DFT results

At the r2SCAN+D3(BJ) level, ZnHfO3 in #148 shows a calculated bandgap energy of 4.6 eV.
At the evGW0@PBEsol level, Li3NbO4 in I4/mmm (at 3 GPa) shows a calculated bandgap energy of 3.2 eV.
At the HISS level, Na2BaSiTe4 in #121 (lattice fixed to that of Na2BaSiSe4) shows a calculated bandgap energy of 1.7 eV.
At the DFT-HSE06 level, ordered Ge0.5Si0.5C in #160 (lattice fixed to that of TiSiC2) shows a calculated bandgap energy of 2.2 eV.
According to DFT-HSE06, InAl2 in #12 (remark: doubtful: it relaxed to a cell whose proportions differ from the given one's by over 8%) has a calculated bandgap energy of 0.0 eV.
At the DFT-r2SCAN level, SrSiAs2 in #122 shows a calculated bandgap energy of 1.2 eV.
According to DD-r2SCANH, wurtzite ZnO (+2.4% biaxial strain in (10-10), no Poisson relaxation) has a calculated bandgap energy of 3.1 eV. Measurements on unstrained ZnO (wurtzite, P63mc) find a band gap of 3.37 eV.
According to HISS, Mg2AlNbO6 in #146 has a calculated bandgap energy of 6.3 eV.
At the DD-r2SCANH level, Zn2Ga2O5 in #160 shows a calculated bandgap energy of 4.0 eV.
According to DFT-r2SCAN, CsCl-type InLa has a calculated bandgap energy of 0.0 eV.
At the DFT-HSE06 level, wurtzite BP (ε_biax = -1% in the (0001) plane) shows a calculated bandgap energy of 1.7 eV. Experimentally, unstrained BP (F-43m) has a band gap of 2.0 eV (300 K).
According to LAK, Pb3Sn2Se4Te in #160 (+2.25% shear, axes [0001] and [1-100]) has a calculated bandgap energy of 0.6 eV.
According to DFT-HSE06, Zr2NbNi2 in Immm has a calculated bandgap energy of 0.0 eV.
At the vdW-DF level, TaV2Si6 in #21 shows a calculated bandgap energy of 0.0 eV.
At the DFT (LDA) level, InAl2NP2 in #44 (ε_biax = +1.5% in the (001) plane) shows a calculated bandgap energy of 0.9 eV.
According to HISS, Ti3Nb3C4N2 in P4mm has a calculated bandgap energy of 0.0 eV.
At the TASK level, BeHg2Zn2Se5 in #119 (+2.4% strain along [100], no Poisson relaxation) shows a calculated bandgap energy of 1.4 eV.
According to DFT (LDA), Pd2Cu in #139 (lattice fixed to that of Au2Cu) has a calculated bandgap energy of 0.0 eV.
At the DFT (LDA) level, LaRuGe2 in #166 shows a calculated bandgap energy of 0.0 eV.
At the DFT-r2SCAN level, SrYSi2 in Amm2 shows a calculated bandgap energy of 0.0 eV.
At the rev-vdW-DF2 level, NbW2Pd3 in #123 shows a calculated bandgap energy of 0.0 eV.
At the WC level, TiAl5 in #12 shows a calculated bandgap energy of 0.0 eV.
At the DFT-HSE06 level, hexagonal LiIO3 shows a calculated bandgap energy of 5.1 eV. In the lab, it shows a band gap of 4.43 eV (experimental indirect gap at room temperature).
At the vdW-DF3-opt2 level, Sn3SiGe4 in Cm (+3% uniaxial strain along [001]) shows a calculated bandgap energy of 0.0 eV.